BeSeTeZn (P3m1, no. 156) / GGA-PBEsol / V/N 22.2 Å³ per atom
Cd8O5SeTe2 (Pmm2, no. 25) / GGA-PBEsol / V/N 20.7 Å³ per atom
Cr2Nb5V (C2, no. 5) / GGA-PBEsol / V/N 15.4 Å³ per atom
Al3Ni2SiTaTi (Pmm2, no. 25) / MACE-MPA-0 (machine-learned potential) / V/N 14.1 Å³ per atom
Ce3In4LaPt16 (P-43m, no. 215) / GGA-PBEsol / V/N 18.2 Å³ per atom
CoCu10Ru (Cm, no. 8) / PET-OMat-S (machine-learned potential) / V/N 12.0 Å³ per atom
AlLuSeTe3Zn (P1, no. 1) / HSE / V/N 32.8 Å³ per atom
PbFCl-type CeOCl (P4/nmm) / GGA-PBEsol / V/N 18.0 Å³ per atom [experiment: volume = 19.08 Å³/atom (diffraction)]
MoRh2Cu (I4/mmm) / r²SCAN / V/N 13.7 Å³ per atom
zirconium (Fm-3m, no. 225) / PET-OMAD-S (machine-learned potential) / V/N 22.2 Å³ per atom [experiment: Zr (Im-3m): volume = 23.72 Å³/atom (diffraction)]
Ge2Nb2Y (Fmmm, no. 69) / PET-OMAD-S (machine-learned potential) / V/N 19.1 Å³ per atom
CaIrTa (P4/nmm, no. 129) / PET-OMAD-S (machine-learned potential) / V/N 22.7 Å³ per atom
C2SeSnZr4 (P-6m2, no. 187) / r²SCAN / V/N 17.3 Å³ per atom
BiCu2K4Sb (Amm2, no. 38) / N12 / V/N 33.5 Å³ per atom
Ta4Ag7PdCu4 (I4mm) / GGA-PBEsol / V/N 15.3 Å³ per atom
NbO8V3 (C2/m, no. 12) / SevenNet-0 (machine-learned potential) / V/N 13.2 Å³ per atom
AlBaFSi (P4/nmm, no. 129) / SevenNet-l3i5 (machine-learned potential) / V/N 22.1 Å³ per atom
Be6NiZn (R-3m, no. 166) / PET-OMat-S (machine-learned potential) / V/N 8.9 Å³ per atom
MoW (Amm2, no. 38) / PET-OMat-S (machine-learned potential) / V/N 16.0 Å³ per atom
HfTi3P2 (I4mm) / r²SCAN / V/N 15.4 Å³ per atom
Zr2CoNiPd2Ge3 (Amm2) / HSE / V/N 15.4 Å³ per atom
N4TiZr3 (I4/mmm, no. 139) / MACE-MPA-0 (machine-learned potential) / V/N 11.7 Å³ per atom
Ruddlesden–Popper O7Sr3Ti2 / rigid-ion Morse (force field) / V/N 13.1 Å³ per atom [experiment: volume = 12.92 Å³/atom (diffraction)]
BrI2La (P2_1/m, no. 11) / r²SCAN / V/N 37.4 Å³ per atom
Hf3S12Sn4Zr (Pm, no. 6) / GGA-PBEsol / V/N 22.9 Å³ per atom
Br6KRb5 (Cm, no. 8) / PET-OMAD-S+D3(BJ) (machine-learned potential) / V/N 36.8 Å³ per atom
TiV2WN2 (Imm2) / MACE-MPA-0 (machine-learned potential) / V/N 11.5 Å³ per atom
orthorhombic silver indium selenide / MACE-MPA-0 (machine-learned potential) / V/N 29.2 Å³ per atom [experiment: AgInSe2 (I-42d): volume = 27.00 Å³/atom (diffraction)]
Cs4Rb4SeTe3 (I4mm, no. 107) / r²SCAN / V/N 53.6 Å³ per atom
IrNi2Pt2Ru3Si8 (Cm, no. 8) / GGA-PBEsol / V/N 13.0 Å³ per atom
PSiTa (P4/nmm, no. 129) / r²SCAN / V/N 15.1 Å³ per atom
AlInSc4 (P-6m2, no. 187) / MACE-MPA-0 (machine-learned potential) / V/N 22.4 Å³ per atom